Computed values

| Compound | Symmetry | System | Method | Remark | Result | experiment |
|---|---|---|---|---|---|---|
| Al4TeSeS2 | #156 | - | PBE+D3(BJ) | doubtful: the gap is so narrow that the bands may be inverted | hole effective mass mh* harmonically averaged over directions 0.300 m0 | - |
| HFeO2 | #2 | at 6 GPa | LDA (VWN) | - | maximum atom-resolved spin moment 3.427 Bohr magnetons | HFeO2 (goethite, Pnma) at ambient pressure: ordered moment = 3.8 μB (for Fe) |
| HfSi | Cmmm | - | DFT-r2SCAN | doubtful | mean density of states in a window of roughly ±0.2 eV centred on EF 0.369 states/eV per atom | - |
| GeZnO2 | P4mm | at 6 GPa | rev-vdW-DF2 | - | unit-cell edge length a 3.752 Å; length of lattice vector c 3.600 Å; crystallographic density Dx 5.569 g cm⁻³; average nearest-neighbour interatomic distance 2.013 Å; mean distance between the germanium site and the 4 closest atoms 2.091 Å | - |
| TiMoB2 | #109 | on the lattice of MoMnB2 | WC | - | mean density of states in a window of roughly ±0.2 eV centred on EF 0.211 states/eV per atom | - |
| Pb2AlTaO6 | Fm-3m | - | r²SCAN+rVV10 | - | hole effective mass mh* harmonically averaged over directions 0.457 m0; Voigt–Reuss–Hill shear modulus 104.2 GPa; Young's modulus (Voigt–Reuss–Hill average) 265.6 GPa; second-order elastic constant C11 308.6 GPa; second-order elastic constant C12 141.0 GPa | - |
| Co | #225 | - | DFT-PBEsol | - | V/N 10.4 Å3/atom | volume = 11.17 Å³/atom (diffraction) |
| hcp Ir | - | at 5 GPa | PET-OMat-S (machine-learned potential) | - | V/N 14.4 Å3/atom | Ir (Fm-3m) at ambient pressure: volume = 14.15 Å³/atom (diffraction) |
| ordered Ge0.5Sn0.5Se2 | - | freestanding sheet, +2.4% biaxial strain in its plane | DFT (LDA) | - | ionization potential (IP) 6.12 eV | - |
| Nb2Ta2Li3NaO12 | #8 | - | DFT-PBE | - | shortest O–neighbor distance in the first coordination shell 1.783 Å; longest center-to-vertex distance in the O coordination polyhedron 2.482 Å | - |
| LuScO3 | R3m | - | DFT-PBE | - | formation energy -3.49 eV/atom | - |
| 2H-AlCuO2 | #194 | +2.4% biaxial strain in the (0001) plane, other dimensions held | PBEsol+D3(BJ) | without LO-TO splitting | ω_max(Γ) 816 1/cm | unstrained AlCuO2 (delafossite, R-3m): highest zone-centre phonon = 767 cm⁻¹ (powder, Raman spectroscopy) |